Q: What does r2SCAN give for Ni2Si3Ti (space group I4/mmm)?
A: The volume is 13 Å^3/atom.

Q: What does r²SCAN+rVV10 give for RbTaF6 (space group R-3m)?
A: The theoretical minimum direct energy gap is 7.065 eV.

Q: What does MACE-MPA-0 (machine-learned potential) give for Nb2CrAg (space group P4/mmm) (remark: without LO-TO splitting)?
A: The highest optical phonon frequency at Γ is 170 cm^-1.

Task: estimate the optPBE-vdW result for Ag2GeHgOSTe2 (space group P1) (-0.5% biaxial strain in the (001) plane).
Answer: volume 25 Å^3/atom

Task: estimate the MACE-MPA-0 (machine-learned potential) result for φ-AgIn2 (space group I4/mcm).
Answer: volume 23 Å^3/atom
In experiments on it, the volume is 22.17 Å³/atom (diffraction).

Task: estimate the AM05 result for Ag12CuIn3 (space group P4/mmm).
Answer: density of states N(E) averaged over approximately E_F ± 0.4 eV 0.300 states/eV per atom

Q: What does TPSS give for CaPdCl6 (space group R-3m)?
A: The theoretical energy gap is 1.1 eV.

Task: estimate the HSE06 result for O4PtSn (space group Cmmm) (+0.75% biaxial strain in the (100) plane).
Answer: volume 12 Å^3/atom

Q: What does HSE12 give for Cd5S5SeSn (space group P3m1) (on the lattice of Pb5SnS5Se)?
A: The theoretical minimum direct energy gap is 1.446 eV.

Q: What does SCAN give for PtSSe (space group P6_3mc) (on the lattice of HfSSe)?
A: The theoretical energy gap is 1.1 eV.

Q: What does PET-MAD-S 1.6 (machine-learned potential) give for Zr2PdSi2 (space group Immm) (+2% uniaxial strain along [010])?
A: The volume is 17 Å^3/atom.

Q: What does PBEsol give for SiGe (space group P-6m2)?
A: The bulk modulus K is 81 GPa.

Q: What does PBEsol give for Ba2BrCl3 (space group P-3m1)?
A: The electron effective mass m* is 0.42 mₑ.

Q: What does PBEsol give for chalcopyrite magnesium silicon phosphide (-4.5% uniaxial strain along [110])?
A: The electron effective mass m* is 0.34 mₑ.

Q: What does r2SCAN give for A15 SnTa3 (+1% biaxial strain in the (110) plane)?
A: The volume is 19 Å^3/atom.
In experiments on unstrained SnTa3 (Pm-3n), the volume is 18.36 Å³/atom (diffraction).

Task: estimate the r2SCAN result for InIr2U2 (space group P4/mbm).
Answer: density of states N(E) averaged over approximately E_F ± 0.2 eV 1.215 states/eV per atom, spin polarization ratio near the Fermi energy 50.21 % and largest atomic spin magnetic moment 1.799 μB

Task: estimate the PBEsol result for As4Au4Sr (space group I4/m).
Answer: wavenumber of the lowest-lying optical phonon at the Brillouin zone centre (negative if imaginary) 41.24 cm^-1

Task: estimate the r2SCAN result for CdGa4S7 (space group C2/c) (remark: doubtful).
Answer: hole effective mass (harmonic mean over directions) 0.833 mₑ

Q: What does r2SCAN give for NbVRh6 (space group P-6m2)?
A: The density of states N(E) averaged over approximately E_F ± 0.2 eV is 0.625 states/eV per atom, the G_VRH is 137.6 GPa, the Young's modulus (Voigt–Reuss–Hill average) is 353.6 GPa, the second-order elastic constant C11 is 471.9 GPa, the second-order elastic constant C12 is 172.8 GPa and the second-order elastic constant C13 is 165.2 GPa.

Q: What does r²SCAN+D3(BJ) give for C16H10ZnN4O2 (space group P-1)?
A: The maximum first-shell bond length around carbon is 1.442 Å.

Task: estimate the BEEF-vdW result for SrCaPtCuAl4 (space group C2) (C2 order).
Answer: density of states N(E) averaged over approximately E_F ± 0.4 eV 0.424 states/eV per atom

Q: What does PBEsol give for AsGe2Mg2P3 (space group C2)?
A: The hole effective mass (harmonic mean over directions) is 0.241 mₑ, the G_VRH is 28.78 GPa, the Young's modulus (Voigt–Reuss–Hill average) is 75.28 GPa, the Poisson's ratio (Voigt–Reuss–Hill average) is 0.308 and the longitudinal sound velocity v_l (polycrystalline) is 5.581 km/s.

Task: estimate the vdW-DF2 result for Se6Sn5 (space group R-3m).
Answer: density of states N(E) averaged over approximately E_F ± 0.4 eV 0.592 states/eV per atom

Task: estimate the MACE-MPA-0 (machine-learned potential) result for As2Cu2Y (space group P-3m1).
Answer: wavenumber of the lowest-lying optical phonon at the Brillouin zone centre (negative if imaginary) 68.47 cm^-1